C14H14N4O6 (P-1): theory against experiment

### Volume
| source | value | notes |
|---|---|---|
| measured | 9.12 Å³/atom | 100 K, diffraction |
| measured | 9.58 Å³/atom | 150 K, diffraction |
| PET-OMat-S+D3(BJ) (machine-learned potential) | 8.809 Å³/atom | calculated |
| r2SCAN+rVV10 | 8.561 Å³/atom | calculated |
| HSE06+D3 | 8.958 Å³/atom | calculated |
| r2SCAN+D3(BJ)-ATM | 8.757 Å³/atom | calculated |
| HSE06+D3(BJ) | 8.997 Å³/atom | calculated |
| PET-MAD-S 1.6+D3(BJ) (machine-learned potential) | 8.728 Å³/atom | calculated |
| r2SCAN+D3(BJ) | 8.669 Å³/atom | calculated |
| rVV10 | 8.805 Å³/atom | calculated |